We ran revTPSS on PbSbO2I (space group I4mm) and found that its computed band gap is 1.44 eV. Experiment gives PbSbO2I (alloy, I4/mmm) a band gap of 2.48 eV (UV/Vis diffuse reflectance).
We ran DD-RSH-CAM+SOC on VSrNO2 (space group Ima2) (same cell size and shape as SrNbNO2) and found that its computed band gap is 3.56 eV.